crystal, space group, case, expt., method, remark, result
Ti4GeSi7, I212121, interstitial Fe, -, r2SCAN meta-GGA, -, binding energy (BE) of one additional Fe atom -1.38 eV; partial atomic volume of a single added Fe atom 16.4 Å³; difference in total cell magnetic moment (with minus without one interstitial Fe atom) 0.00 Bohr magnetons
trigonal TlGaS, P31m, -, -, r2SCAN+rVV10, -, total magnetic moment per atom 0.00 Bohr magnetons per atom
HfSi2O6, C2/c, -, -, r2SCAN meta-GGA, -, formation energy of a surface O vacancy 6.09 eV
MgSc5N6, C2/m, -, -, r2SCAN meta-GGA, -, cell volume per atom 11.3 A^3/atom
orthorhombic LaIn4, Imma, (100) facet, -, r2SCAN meta-GGA, -, electron work function 3.69 eV
Sc2MoO6, P321, -, -, "r2SCAN+U, without spin-orbit coupling, over all directions", -, effective mass of electrons 2.09 m₀
cubic Er3Cu3Sb4, I-43d, (321) facet, -, r2SCAN+rVV10, may be polar, surface energy γ 1.37 J/m²
rhombohedral LaGd2Ni9, R-3m, (10-11) facet, -, r2SCAN meta-GGA, -, surface energy γ 1.65 J/m²
DyMnOs, Imma, (013) surface, -, r2SCAN meta-GGA, -, surface energy γ 1.84 J/m²
hexagonal Sc5Pb3, P63/mcm, spin polarisation off, "Sc5Pb3 (P63/mcm): formation enthalpy = -490 kJ/mol, or -0.635 eV per atom (give or take 0.03, by direct synthesis calorimetry)", r2SCAN meta-GGA, -, formation energy from the elements -0.60 eV atom⁻¹
CaScSb, I4/mmm, (001) surface, -, r2SCAN+rVV10, -, surface energy γ 0.58 J/m²
tetragonal Y11Ge10, I4/mmm, -, -, RPBE, −1.31 eV and −0.90 eV on other faces, ΔE_H (RPBE) -1.13 eV
rhombohedral Li4YAs2, R-3m, -, -, r2SCAN meta-GGA, -, total magnetic moment per atom 0.00 Bohr magnetons per atom
6-MnP4, -, -, -, r2SCAN meta-GGA, -, formation energy from the elements -0.35 eV atom⁻¹
alpha-Bi2Mo3O12, -, (001) facet, -, r2SCAN meta-GGA, -, surface energy γ 0.38 J/m²
ScAl(BO3)2, R-3, -, -, r2SCAN meta-GGA, -, cell volume per atom 8.9 A^3/atom
Ba7CaSn12O32, Cm, -, -, r2SCANh, -, computed SOC-corrected band gap 3.68 eV; calculated density 5.94 g/cm^3; E_hull (compound itself excluded from the hull) 58 meV atom⁻¹
tetragonal YNi2Ge2, I4/mmm, "(112) facet, sites: 2", -, "RPA, on RPBE's structures", -, RPA adsorption energy of CO -1.27 eV
L12 Pd3Pb, -, -, formation enthalpy = -118.4 kJ/mol (high-temperature direct synthesis calorimetry), r2SCAN meta-GGA, -, formation energy from the elements -0.31 eV atom⁻¹
tetragonal Tm2SnTe, I41/amd, -, -, HSE06 hybrid DFT, -, cell volume per atom 28.6 A^3/atom
orthorhombic Fe2Co3Al, Cmmm, -, -, r2SCAN meta-GGA, -, calculated density 7.64 g/cm^3; E_hull (compound itself excluded from the hull) 16 meV atom⁻¹; cohesive energy 4.84 eV atom⁻¹; D(EF) 0.17 per eV per atom
hexagonal SrZnOTe, P63mc, (10-10) facet, -, "HSE06, as a correction to r2SCAN+rVV10", -, ionisation energy (IE) of the most stable crystal face calculated with HSE06 4.95 eV; E_vac − EC (HSE06) 1.99 eV
monoclinic C6Te2F12, P21/c, -, -, DD-r2SCANH with spin-orbit coupling, -, offset of the lowest direct gap above the band gap computed with DD-r²SCANH 0.03 eV
orthorhombic CaSc2O4, Pnma, -, -, G0W0@r2SCAN, -, computed energy difference between the lowest direct and fundamental quasiparticle gaps (G₀W₀ including spin–orbit coupling) 0.00 eV